* ordered Al₀.₅Ga₀.₅N (P4/mmm, no. 123), +1% uniaxial deformation along [110]: DFT (PBEsol) volume 8.9 Å³ per atom
* yttrium niobium oxide YNbO₄ (P-4m2, no. 115): AM05 (remark: doubtful) effective mass of electrons 0.60 m₀
* cadmium indium aluminum oxide Cd₂InAl₃O₈ (Cm, no. 8), +3% (001) biaxial strain: DFT (PBEsol) (remark: doubtful) hole effective mass mh* harmonically averaged over directions 2.554 m₀
* ordered Hf₀.₈Ti₀.₂C (Immm, no. 71), -1.6% (100) biaxial strain: DFT (r2SCAN) calculated electronic band gap 0.00 eV
* CrAsO₄ (Pnma, no. 62): PBE+U heat of formation -1.95 eV per atom [measured: CrAsO4 (phase not stated): formation enthalpy = -1062.1 kJ/mol, or -1.8347 eV/atom (298.15 K)]
* Ga₂Al₂AsP₃ (Fmm2, no. 42), +2% [010] uniaxial strain, lateral dimensions fixed: PBEsol+D3(BJ) hole effective mass mh* harmonically averaged over directions 0.232 m₀
* Sc2TeSe (P3m1), -0.75% uniaxial strain along [1-100]: PBE+D3(BJ) lattice parameter a 3.824 Å, c lattice constant 22.43 Å, volumetric mass density 5.177 g cm⁻³, nearest-neighbor distance averaged over all atoms 2.764 Å, distance from tellurium to the closest atom in its first coordination shell 2.795 Å, longest Te bond length in the first coordination shell 2.911 Å
* hexagonal diamond Si (P63/mmc), +1% biaxial strain in the (10-10) plane, other dimensions held: DFT (LDA) (remark: without LO-TO splitting) highest optical phonon frequency at Γ 506 cm-1 [measured: unstrained Si (4-layer polytype, P63/mmc): highest zone-centre phonon = 516 cm⁻¹ (powder, Raman at room temperature)]